DFT results

## tetragonal IrZr [P4/mmm, No. 123]
DFT (PBEsol) results
volume: 17.3 Å³ per atom
experiment: IrZr (Pm-3m): volume = 18.26 Å³/atom (diffraction)

## TiCoRhSi [Cmmm]
r2SCAN meta-GGA results
volume: 12.6 Å³ per atom

## rhombohedral Hf4LaO14Y3 [R-3m, No. 166]
r2SCAN meta-GGA results
volume: 13.2 Å³ per atom

## cubic Ag2CuSn [Fm-3m, No. 225]
SevenNet-0 (machine-learned potential) results
volume: 18.0 Å³ per atom

## LiScHf2O6 [R3]
r2SCAN meta-GGA results
volume: 11.7 Å³ per atom

## trigonal Cd2HgSe2Te [P3m1, No. 156]
SCAN results
volume: 30.6 Å³ per atom

## monoclinic NiSi4TiW2 [Pm, No. 6], +1.2% uniaxial deformation along [010]
DFT (PBEsol) results
volume: 13.5 Å³ per atom

## hexagonal BiIn2Ni6Sb [P-6m2, No. 187]
optPBE-vdW results
volume: 16.6 Å³ per atom

## Sc2O3 [P63/mmc]
AM05 results
volume: 12.1 Å³ per atom
experiment: Sc2O3 (Ia-3): volume = 11.92 Å³/atom (diffraction)

## cubic LaO2 [Fm-3m, No. 225]
r2SCAN-L results
volume: 15.7 Å³ per atom

## cubic molybdenum monocarbide [F-43m, No. 216]
DFT (PBEsol) results
volume: 12.5 Å³ per atom

## tetragonal AgLaN [P4/nmm, No. 129]
DFT (PBEsol) results
volume: 22.2 Å³ per atom